Crystal	Symmetry	Case	measured	Functional	Result
Cu6 W1 Zr1	Pmm2, orthorhombic	-	-	PW91	average DOS within approximately ±0.2 eV of the Fermi level 0.381 states/eV per atom
SnC5Si2	P3m1	-	-	PET-OMat-S (machine-learned potential)	E_f 0.81 eV/atom
Ag2Cu2Al	Immm	+2.4% biaxial strain in the (100) plane	-	DFT (PBE)	volume 15.3 Å³/atom
Hf1 N3 V1 Zr1	Imm2, orthorhombic	(001) plane strained biaxially by +2%	-	TPSS	total magnetic moment per atom 0.27 μB per atom
Se2 Te3 Zn5	R3m, rhombohedral	-	-	PET-MAD-S 1.6 (machine-learned potential)	bulk modulus B 51 GPa
Si2GeSn	P-4m2	-2% uniaxial strain along [001]	-	r2SCAN meta-GGA	volume 24.0 Å³/atom
Al2 Sn1	Immm, orthorhombic	under 3 GPa pressure	-	PET-OMAD-S (machine-learned potential)	volume 19.1 Å³/atom
Cd1 S4 Zn3	P3m1, trigonal	(0001) plane strained biaxially by +2%	Cd0.25Zn0.75S (alloy, P63mc): band gap 3.2 eV (film, optical absorption)	HSE06 hybrid DFT	theoretical E_gap 2.83 eV